DFT results

We ran SevenNet-0 (machine-learned potential) on KLaRu2O6 [P4/mmm] (remark: without LO-TO splitting) and found that its highest optical phonon frequency at Γ is 535 1/cm.

We ran PET-OMat-S (machine-learned potential) on Mn₂HgSi [P4/mmm, tetragonal] (remark: without LO-TO splitting) and found that its highest optical phonon frequency at Γ is 313 1/cm.

Experiment gives unstrained GaSb (zinc blende, F-43m) a highest zone-centre phonon of 225.6 cm⁻¹ (Raman scattering). We ran r²SCAN on gallium antimonide-I (+4.5% biaxial strain in the (001) plane) (remark: without LO-TO splitting) and found that its highest optical phonon frequency at Γ is 209 1/cm.

We ran PET-OMAD-S (machine-learned potential) on CdSnPBi [R3m, rhombohedral] (remark: without LO-TO splitting) and found that its highest optical phonon frequency at Γ is 298 1/cm.

We ran MACE-MPA-0 (machine-learned potential) on Pt2GeSi [P4/mmm] (remark: without LO-TO splitting) and found that its highest optical phonon frequency at Γ is 269 1/cm.

When Heusler Rh₂CuSn (+3.6% biaxial strain in the (001) plane) is calculated with r²SCAN (remark: without LO-TO splitting), the highest optical phonon frequency at Γ is 198 1/cm.

We ran PET-OMat-S (machine-learned potential) on CoPdSi [F4̄3m, cubic] (remark: without LO-TO splitting) and found that its highest optical phonon frequency at Γ is 360 1/cm.

We ran GGA-PBE on 1T-RhTe2 [P-3m1] (-1.2% biaxial strain in the (0001) plane) (remark: without LO-TO splitting) and found that its highest optical phonon frequency at Γ is 184 1/cm.

We ran PET-OMat-S (machine-learned potential) on lutetium scandate (LuScO₃) [R3m, rhombohedral] (+3% uniaxial strain along [0001]) (remark: without LO-TO splitting) and found that its highest optical phonon frequency at Γ is 579 1/cm.

When a sheet of ZrS2 is calculated with GGA-PBEsol (remark: without LO-TO splitting), the highest optical phonon frequency at Γ is 342 1/cm.

We ran vdW-DF2 on LiBiO₂ [P4mm, tetragonal] (remark: without LO-TO splitting) and found that its highest optical phonon frequency at Γ is 414 1/cm.

When RuNbN₂ [P4/mmm, tetragonal] (at 3 GPa) is calculated with GGA-PBE (remark: without LO-TO splitting), the highest optical phonon frequency at Γ is 470 1/cm.

We ran PBE+D3(BJ) on Hf₂SnPtS₈ [P2/m, monoclinic] (remark: without LO-TO splitting) and found that its highest optical phonon frequency at Γ is 335 1/cm.

We ran SevenNet-0 (machine-learned potential) on GeBiSbTe₄ [I4̄m2, tetragonal] (remark: without LO-TO splitting) and found that its highest optical phonon frequency at Γ is 103 1/cm.

In the lab, HfO2 (P21/c) shows a highest zone-centre phonon of 773 cm⁻¹ (Raman scattering). When cubic hafnium oxide is calculated with SCAN (remark: doubtful; without LO-TO splitting), the highest optical phonon frequency at Γ is 587 1/cm.

When LuGaAl2S6 [R3] is calculated with PET-MAD-S 1.6 (machine-learned potential) (remark: without LO-TO splitting), the highest optical phonon frequency at Γ is 369 1/cm.